Calculated properties

compound	symmetry	case	measured	theory	remark	result
W5Ta	P4/mmm	-	-	DFT-LDA	-	electronic DOS in a window of about ±0.2 eV centered on the Fermi energy 0.417 states/eV per atom
ordered Sr0.5Ca1.5IrAgN	Fmmm	-	-	DFT-LDA	-	electronic DOS in a window of about ±0.4 eV centered on the Fermi energy 0.382 states/eV per atom
coronene (C24H12)	-	external pressure of 4 GPa	C24H12 (P21/c): optical gap = 2.8 eV (film, 100 nm, electron energy-loss spectroscopy)	HSE06+D3	-	calculated bandgap energy 2.78 eV
MgCd3SSe3	P3m1	-	-	GGA-PBEsol	-	D_calc 4.868 g/cm3; average distance from each atom to its closest neighbor 2.573 Å; a-axis lattice constant 4.242 Å; c lattice constant 13.80 Å; ⟨dNN⟩ (Cd site, 4-fold coordination) 2.602 Å
La2ScGaO6	C2/m	-	-	GW (G0W0@r2SCAN)	-	calculated bandgap energy 5.71 eV
CoPtNi2	P4/mmm	-	-	rSCAN	-	mean atomic volume 12.0 Å^3/atom
KLiSe	P4/nmm	-	-	HSE06+BSE	-	BSE refractive index at 589 nm 2.320
Mo3IrPtAl3	R3	-	-	r²SCAN	-	mean atomic volume 15.0 Å^3/atom
MnAs2O6	P-31m	-	-	r²SCAN	doubtful	enthalpy of formation -1.58 eV per atom
FeCoNi2	Pmm2	sheared by +0.75% between the [001] and [100] axes	-	MACE-MPA-0 (machine-learned potential)	-	energy difference ΔE with respect to the unstrained lattice 0.256 meV/atom; shear stress τ 0.977 GPa
HfGe2	I4/mmm	-	-	HSE	doubtful: it includes the strain energy of another functional's geometry	enthalpy of formation -0.25 eV per atom
RbLi2YCl6	R-3	-	-	HSE	-	calculated lowest direct bandgap 6.921 eV
Zn2SnPbAs2Sb2	Ama2	-	-	GGA-PBEsol	-	mean atomic volume 28.6 Å^3/atom
C10H7F2N3O	P-1	-	-	HSE06+D3	-	longest N–neighbour distance in the first coordination sphere 1.434 Å
In5AlP4As2	P3m1	biaxial ε∥ = +1%, (11-20) plane	-	DFT-LDA	-	calculated bandgap energy 0.00 eV
ZrIr2SiGe	I4mm	-4.5% axial strain in the [001] direction	-	PET-MAD-S 1.6 (machine-learned potential)	-	energy difference ΔE with respect to the unstrained lattice 31.68 meV/atom; uniaxial tensile stress (negative in compression) -13.22 GPa
MgBe2Zn3Te6	P3m1	-	-	HSE12s	-	calculated bandgap energy 2.60 eV
Co3CuSn4	P3m1	-	-	MS-B86bl	doubtful: it includes the strain energy of another functional's geometry	enthalpy of formation 0.26 eV per atom
Hf3S5Te	P3m1	+3.6% biaxial strain parallel to (0001), zero out-of-plane strain	-	HSE06+D3(BJ)	-	calculated bandgap energy 0.36 eV
BaPbMnZn2As2O2	I4mm	-	-	WC	-	net magnetic moment μ 0.54 Bohr magnetons per atom
Tl2SnF6	Fm-3m	-	-	r²SCAN	-	a-axis lattice constant 8.654 Å; D_calc 6.575 g/cm3; average distance from each atom to its closest neighbor 2.222 Å
Cd3HfSe2Br6	P2_1/c	-	-	r²SCAN	doubtful: it includes the strain energy of another functional's geometry	enthalpy of formation -1.23 eV per atom
C6H9N3S2	P2_1	biaxial ε∥ = +3%, (001) plane	-	rVV10	doubtful	orientationally averaged effective hole mass (harmonic average) 6.707 m₀
UFe4Al8	I4/mmm	-	ordered moment = 1.08 μB (single crystal, for Fe, 4.2 K, single-crystal neutron diffraction)	r²SCAN	doubtful: the cell isn't fully relaxed	electronic DOS in a window of about ±0.4 eV centered on the Fermi energy 0.602 states/eV per atom; spin polarization near the Fermi level -46.82 %; max. atomic spin moment ms 2.441 Bohr magnetons